Task: estimate the PET-OMat-S (machine-learned potential) result for ScHfAl4 (F-43m, cubic) (remark: without LO-TO splitting).
Answer: maximum zone-center phonon frequency (no LO-TO splitting) 483 cm-1

Q: What does HSE06 hybrid DFT give for NbPt (Pmma) (+0.8% uniaxial strain along [001]) (remark: without LO-TO splitting)?
A: The maximum zone-center phonon frequency (no LO-TO splitting) is 211 cm-1.

Q: What does r2SCAN+D3(BJ) give for HfSeH2 (R-3m, rhombohedral) ((0001)-plane biaxial strain: -3%, cell clamped out of plane) (remark: without LO-TO splitting)?
A: The maximum zone-center phonon frequency (no LO-TO splitting) is 1510 cm-1.

Q: What does r2SCAN meta-GGA give for Sr4GeS5 (I4) (remark: without LO-TO splitting)?
A: The maximum zone-center phonon frequency (no LO-TO splitting) is 276 cm-1.

Q: What does r2SCAN meta-GGA give for ordered In0.6Al0.4P0.6As0.4 (Imm2, orthorhombic) (+1% isotropic strain within the (001) plane) (remark: without LO-TO splitting)?
A: The maximum zone-center phonon frequency (no LO-TO splitting) is 408 cm-1.

Q: What does SOGGA give for ZrTa (P4/nmm) (remark: without LO-TO splitting)?
A: The maximum zone-center phonon frequency (no LO-TO splitting) is 188 cm-1.

Task: estimate the DFT-LDA result for ordered Li2S0.5Se0.5 (P4/mmm, tetragonal) (remark: without LO-TO splitting).
Answer: maximum zone-center phonon frequency (no LO-TO splitting) 498 cm-1

Task: estimate the DFT (PBEsol) result for AuNiSn (P4/nmm, tetragonal) (remark: without LO-TO splitting).
Answer: maximum zone-center phonon frequency (no LO-TO splitting) 208 cm-1

Task: estimate the PET-OMAD-S (machine-learned potential) result for In3GaAl2N6 (P3m1, trigonal) (-1.2% isotropic strain within the (0001) plane) (remark: without LO-TO splitting).
Answer: maximum zone-center phonon frequency (no LO-TO splitting) 774 cm-1

Q: What does PET-MAD-S 1.6 (machine-learned potential) give for LaAlSe2 (P21, monoclinic) (in the LaGaSe2 lattice) (remark: without LO-TO splitting)?
A: The maximum zone-center phonon frequency (no LO-TO splitting) is 299 cm-1.

When unstrained V2O5 (P21/m) is measured, the highest zone-centre phonon is 1017 cm⁻¹ (powder, Raman spectroscopy).
Task: estimate the rVV10 result for β-divanadium pentoxide (+2.4% isotropic strain within the (001) plane) (remark: without LO-TO splitting).
Answer: maximum zone-center phonon frequency (no LO-TO splitting) 1038 cm-1

In experiments on HgSe (F-43m), the highest zone-centre phonon is 132 cm⁻¹ (far-infrared reflectivity).
Task: estimate the PET-OMat-S (machine-learned potential) result for zinc-blende mercury(II) selenide (F-43m, cubic) (remark: without LO-TO splitting).
Answer: maximum zone-center phonon frequency (no LO-TO splitting) 114 cm-1

Task: estimate the SevenNet-0 (machine-learned potential) result for TiMoNi (I4mm, tetragonal) (remark: without LO-TO splitting).
Answer: maximum zone-center phonon frequency (no LO-TO splitting) 195 cm-1

Task: estimate the DFT (PBEsol) result for Ag2GeTeO6 (R3) (remark: without LO-TO splitting).
Answer: maximum zone-center phonon frequency (no LO-TO splitting) 641 cm-1

Q: What does HSE06 hybrid DFT give for LaCuMnGe2 (I-4m2) (remark: doubtful; without LO-TO splitting)?
A: The maximum zone-center phonon frequency (no LO-TO splitting) is 239 cm-1.

Q: What does DFT (PBEsol) give for BaCd2AgGe (I4mm) (remark: without LO-TO splitting)?
A: The maximum zone-center phonon frequency (no LO-TO splitting) is 178 cm-1.

Q: What does SevenNet-0 (machine-learned potential) give for YZnNiSn2 (I-4m2, tetragonal) (in the YZnNiGe2 lattice) (remark: without LO-TO splitting)?
A: The maximum zone-center phonon frequency (no LO-TO splitting) is 313 cm-1.

Q: What does CHGNet 0.3.0 (machine-learned potential) give for Ba2RuZnO6 (Fm-3m, cubic) (+1% uniaxial deformation along [111]) (remark: not the ground state; without LO-TO splitting)?
A: The maximum zone-center phonon frequency (no LO-TO splitting) is 659 cm-1.

Task: estimate the r2SCAN meta-GGA result for Sc2AlN3 (Immm, orthorhombic) (P = 10 GPa) (remark: without LO-TO splitting).
Answer: maximum zone-center phonon frequency (no LO-TO splitting) 670 cm-1

Q: What does r2SCAN meta-GGA give for Sr2Mg2PdPtSi4 (C222, orthorhombic) ((100)-plane biaxial strain: +2.25%, cell clamped out of plane) (remark: without LO-TO splitting)?
A: The maximum zone-center phonon frequency (no LO-TO splitting) is 352 cm-1.

Task: estimate the DFT (PBEsol) result for CaZn3Au4 (P4/mmm, tetragonal) (remark: without LO-TO splitting).
Answer: maximum zone-center phonon frequency (no LO-TO splitting) 241 cm-1

Task: estimate the DFT (PBEsol) result for InBiTe2 (R-3m) (remark: without LO-TO splitting).
Answer: maximum zone-center phonon frequency (no LO-TO splitting) 104 cm-1

Q: What does PET-OMat-S (machine-learned potential) give for GaAl2Sb3 (I-4m2, tetragonal) (P = 1 GPa) (remark: without LO-TO splitting)?
A: The maximum zone-center phonon frequency (no LO-TO splitting) is 337 cm-1.

Task: estimate the HSE06 hybrid DFT result for thortveitite-type dizinc pyrophosphate (remark: doubtful: two programs disagree under PBEsol; without LO-TO splitting).
Answer: maximum zone-center phonon frequency (no LO-TO splitting) 1138 cm-1